Calculated properties

Within r2SCAN+rVV10, Be3ZnSTeSe2 (No. 8) is found to have a formation energy of -0.81 eV/atom. GeC3Si16 (No. 1) was studied in SevenNet-l3i5 (machine-learned potential), where its formation energy equals 0.14 eV/atom. Within DFT (PBE), PdSeS (No. 14) (remark: doubtful: it includes the strain energy of another functional's geometry) is found to have a formation energy of -0.22 eV/atom. Mn3Ir (No. 194) was studied in SevenNet-l3i5 (machine-learned potential), where its formation energy equals -0.20 eV/atom. Within DFT (PBEsol), AgCuNiSn (No. 31) is found to have a formation energy of -0.02 eV/atom. Within r2SCAN meta-GGA, CdBiS2I (No. 12) is found to have a formation energy of -0.63 eV/atom. Within r2SCAN meta-GGA, AlH3 (Pnnm) (remark: doubtful: it includes the strain energy of another functional's geometry) is found to have a formation energy of -0.06 eV/atom. Experiment gives it a formation enthalpy of -7.1 kJ/mol (powder, DSC). Within DFT (PBEsol), corundum-type Ti2O3 (R-3c) is found to have a formation energy of -3.04 eV/atom. When it is measured, the formation enthalpy is -1520.9 kJ/mol (β, 298 K). Within vdW-DF-cx, Cu12AlZnBi2 (No. 187) (remark: doubtful: it includes the strain energy of another functional's geometry) is found to have a formation energy of 0.14 eV/atom. Within DFT (PBEsol), GaAlPSb (P2221) is found to have a formation energy of -0.24 eV/atom. Sc3In (Pm-3m) was studied in DFT (PBEsol), where its formation energy equals -0.32 eV/atom. Within DFT (PBE), TiNbC2 (No. 166) is found to have a formation energy of -0.79 eV/atom. A 2D form of SnPtSe4 was studied in DFT-LDA (remark: doubtful: it includes the strain energy of another functional's geometry), where its formation energy equals -0.31 eV/atom. Within r2SCAN meta-GGA, rock-salt zirconium nitride (remark: doubtful: it includes the strain energy of another functional's geometry) is found to have a formation energy of -1.95 eV/atom. In experiments on it, the formation enthalpy is -365.3 kJ/mol (298.15 K). Sc2TiSiO7 (Cm) was studied in DFT (PBEsol) (remark: doubtful: it includes the strain energy of another functional's geometry), where its formation energy equals -3.34 eV/atom. Within DFT (PBEsol), InAuNiSn (No. 156) is found to have a formation energy of -0.24 eV/atom.